crystal; space group; case; functional; remark; result; measured
Ga7FeSe8; P3m1; near pair; optB88-vdW; doubtful: it includes the strain energy of another functional's geometry; interaction energy of the pair (negative for attraction) -0.140 eV; -
Ru2PtNi; Cm; (010) surface, 8.0 Å thin film; GGA-PBEsol; -; work function 4.81 eV; -
silver cobaltite; R-3m; (11-20) surface, 4.3 Å thin film; PET-OMAD-S (machine-learned potential); -; surface energy 1.58 J/m2; -
γ-TiAl; P4/mmm; (110) surface, 5.9 Å film; GGA-PBEsol; -; surface energy 1.88 J/m2; -
MoSSe; P-6m2; -; PBE0; -; "calculated widest gap near the Fermi level 1.796 eV; calculated gap between filled and empty levels 1.796 eV"; MoSSe (P3m1): optical gap 1.78 eV (film, 1 layer, 0 K, photoluminescence of the neutral exciton)
HfZrTi3N5; Imm2; -; GGA-PBEsol; -; mean distance from Ti to its 6 nearest neighbours 2.165 Å; -
dihafnium sulfide; P63/mmc; (10-10) surface, 11.6 Å thin film; GGA-PBEsol; -; surface energy 2.25 J/m2; -
Zr2CSe; R-3m; W dopant on a Zr site (WZr), substitution level 1/14; GGA-PBEsol; -; density of states within about 0.4 eV of the Fermi level 0.351 states/eV per atom; -